When Mn2FeSn (space group No. 123) is calculated with vdW-DF-cx, the density of states within about 0.2 eV of the Fermi energy is 0.836 states/eV per atom, the mean Fermi velocity ⟨v_F⟩ is 2.230 10⁵ m/s, the spin polarization near the Fermi level is 1.72 % and the largest local magnetic moment (spin contribution) is 2.166 μ_B.

When CrCu3 (space group No. 225) is calculated with rSCAN (remark: not the ground state), the density of states within about 0.2 eV of the Fermi energy is 0.387 states/eV per atom, the mean Fermi velocity ⟨v_F⟩ is 6.876 10⁵ m/s, the spin polarization near the Fermi level is -10.77 % and the largest local magnetic moment (spin contribution) is 3.287 μ_B.

We ran DFT (LDA) on Ba2MgPd (space group No. 160) and found that its density of states within about 0.2 eV of the Fermi energy is 0.693 states/eV per atom and its mean Fermi velocity ⟨v_F⟩ is 3.377 10⁵ m/s.

We ran DFT-PBEsol on ZnCu5 (space group No. 123) and found that its density of states within about 0.2 eV of the Fermi energy is 0.301 states/eV per atom, its orientationally averaged unscreened plasma frequency is 8.334 eV, its basal-plane Drude plasma energy ħω_p is 8.398 eV, its unscreened plasma frequency along c is 8.205 eV, its orientationally averaged ρλ figure of merit is 7.485 10⁻¹⁶ Ω m² and its ρ_0λ within the basal plane is 7.158 10⁻¹⁶ Ω m².

When ordered PtS0.5Se1.5 (space group No. 8) (at 6 GPa) is calculated with rVV10, the density of states within about 0.2 eV of the Fermi energy is 0.217 states/eV per atom.

When MgNbNi2 (space group No. 123) is calculated with DFT-HSE06 (remark: doubtful), the density of states within about 0.2 eV of the Fermi energy is 0.417 states/eV per atom and the mean Fermi velocity ⟨v_F⟩ is 5.093 10⁵ m/s.

When BaSrPtSi (space group No. 160) (with the lattice vectors of BaSrPtGe) is calculated with DFT-HSE06, the density of states within about 0.2 eV of the Fermi energy is 0.500 states/eV per atom and the mean Fermi velocity ⟨v_F⟩ is 3.734 10⁵ m/s.

When NiPd2In3 (space group No. 164) is calculated with DFT-PBEsol, the density of states within about 0.2 eV of the Fermi energy is 0.397 states/eV per atom.

We ran DFT-HSE06 on BaSc2La (space group P4/mmm) (remark: doubtful) and found that its density of states within about 0.2 eV of the Fermi energy is 1.242 states/eV per atom and its mean Fermi velocity ⟨v_F⟩ is 2.792 10⁵ m/s.

When K2CuCl (space group No. 63) is calculated with DFT-PBEsol, the density of states within about 0.2 eV of the Fermi energy is 0.223 states/eV per atom, the G_Hill is 8.06 GPa, the E_VRH is 20.25 GPa, the Voigt-Reuss-Hill Poisson ratio ν_VRH is 0.256, the isotropic aggregate V_P is 3.245 km s⁻¹ and the transverse acoustic velocity v_T in polycrystalline form is 1.858 km s⁻¹.

We ran DFT (LDA) on Au5GeSb (space group No. 123) and found that its density of states within about 0.2 eV of the Fermi energy is 0.241 states/eV per atom.

When BaSrNiGa (space group No. 160) (at 2 GPa) is calculated with DFT-PBEsol, the density of states within about 0.2 eV of the Fermi energy is 1.045 states/eV per atom and the mean Fermi velocity ⟨v_F⟩ is 2.883 10⁵ m/s.

When Ni2CuIn4 (space group No. 139) is calculated with AM05 (remark: doubtful), the density of states within about 0.2 eV of the Fermi energy is 0.381 states/eV per atom.

We ran DFT-r2SCAN on LaTiIr2Ga (space group No. 119) and found that its density of states within about 0.2 eV of the Fermi energy is 0.763 states/eV per atom, its orientationally averaged unscreened plasma frequency is 3.629 eV, its basal-plane Drude plasma energy ħω_p is 4.045 eV, its unscreened plasma frequency along c is 2.604 eV, its orientationally averaged ρλ figure of merit is 14.68 10⁻¹⁶ Ω m² and its ρ_0λ within the basal plane is 11.90 10⁻¹⁶ Ω m².

When A15 Fe (space group Pm-3n) (-1.2% biaxial strain in the (001) plane) is calculated with PBEsol+SOC, the density of states within about 0.2 eV of the Fermi energy is 1.194 states/eV per atom and the maximum magnitude of the site-projected orbital moment is 0.052 μ_B.

We ran AM05 on LaIn2 (space group No. 227) and found that its density of states within about 0.2 eV of the Fermi energy is 0.617 states/eV per atom.

When Pd2Ag2Al (space group No. 139) (under +1.5% shear between [100] and [001]) is calculated with DFT-PBEsol, the density of states within about 0.2 eV of the Fermi energy is 0.272 states/eV per atom, the strain energy per atom is 0.715 meV atom⁻¹ and the shear stress component is 1.046 GPa.

When hcp Al ([0001] axis strained uniaxially by +0.8%) is calculated with vdW-DF3-opt1, the density of states within about 0.2 eV of the Fermi energy is 0.413 states/eV per atom, the mean Fermi velocity ⟨v_F⟩ is 15.40 10⁵ m/s, the strain energy per atom is 0.467 meV atom⁻¹ and the axial stress under uniaxial loading (tensile positive) is 0.668 GPa.

When CoAuIn3 (space group No. 156) (at 3 GPa) is calculated with DFT-r2SCAN, the density of states within about 0.2 eV of the Fermi energy is 0.308 states/eV per atom, the orientationally averaged unscreened plasma frequency is 4.298 eV, the basal-plane Drude plasma energy ħω_p is 4.731 eV, the unscreened plasma frequency along c is 3.265 eV, the orientationally averaged ρλ figure of merit is 19.04 10⁻¹⁶ Ω m² and the ρ_0λ within the basal plane is 15.89 10⁻¹⁶ Ω m².

When Nb2CrZn (space group No. 123) (with the lattice vectors of Nb2MoZn) is calculated with r²SCAN+rVV10, the density of states within about 0.2 eV of the Fermi energy is 0.562 states/eV per atom and the mean Fermi velocity ⟨v_F⟩ is 2.996 10⁵ m/s.

When Ti2NbV2Fe (space group No. 12) is calculated with M11-L (remark: doubtful: the average over energy may be far from the value at the Fermi level itself, and can even change the other way), the density of states within about 0.2 eV of the Fermi energy is 0.794 states/eV per atom.

When CoPdNi2 (space group No. 123) is calculated with DFT-PBEsol, the density of states within about 0.2 eV of the Fermi energy is 1.505 states/eV per atom, the mean Fermi velocity ⟨v_F⟩ is 2.425 10⁵ m/s, the spin polarization near the Fermi level is -78.59 %, the G_Hill is 101.3 GPa, the E_VRH is 263.2 GPa and the elastic constant C11 is 307.2 GPa.

When TaNi2Si2 (space group I4/mmm) is calculated with DFT (LDA), the density of states within about 0.2 eV of the Fermi energy is 0.490 states/eV per atom.

When CaYIr2 (space group No. 123) is calculated with DFT-r2SCAN, the density of states within about 0.2 eV of the Fermi energy is 0.470 states/eV per atom.

We ran DFT-r2SCAN on CrB-type VB and found that its density of states within about 0.2 eV of the Fermi energy is 0.290 states/eV per atom and its mean Fermi velocity ⟨v_F⟩ is 4.149 10⁵ m/s.

We ran AM05 on Zr3V3SiAs2 (space group P-62m) (on the lattice of Zr3Ti3SiAs2) and found that its density of states within about 0.2 eV of the Fermi energy is 0.798 states/eV per atom, its spin polarization near the Fermi level is 50.58 % and its largest local magnetic moment (spin contribution) is 0.995 μ_B.

When ScAlGa (space group No. 63) (with the lattice vectors of ScAlSi) is calculated with DFT-HSE06, the density of states within about 0.2 eV of the Fermi energy is 0.406 states/eV per atom.

When InGe2 (space group No. 12) is calculated with DFT-HSE06 (remark: doubtful), the density of states within about 0.2 eV of the Fermi energy is 0.399 states/eV per atom and the mean Fermi velocity ⟨v_F⟩ is 12.70 10⁵ m/s.

We ran DFT-PBEsol on MgCeSn (space group No. 139) ((100)-plane biaxial strain: +3%) and found that its density of states within about 0.2 eV of the Fermi energy is 2.974 states/eV per atom, its spin polarization near the Fermi level is 78.75 %, its largest local magnetic moment (spin contribution) is 0.816 μ_B, its strain energy per atom is 14.07 meV atom⁻¹ and its ⟨σ_∥⟩ (tension positive) is 2.707 GPa. When unstrained MgCeSn (Pnma) is measured, the ordered moment is 1.45 μB (for Ce, 2 K, neutron powder diffraction).

When ScZrRuIr (space group No. 216) is calculated with mBEEF, the density of states within about 0.2 eV of the Fermi energy is 0.258 states/eV per atom.

We ran SCAN on Sc3C2 (space group No. 166) and found that its density of states within about 0.2 eV of the Fermi energy is 0.269 states/eV per atom.

We ran DFT-PBEsol on V5Pd (space group No. 65) ([001] axis strained uniaxially by -1.5%) and found that its density of states within about 0.2 eV of the Fermi energy is 0.873 states/eV per atom, its strain energy per atom is 1.793 meV atom⁻¹ and its axial stress under uniaxial loading (tensile positive) is -3.284 GPa.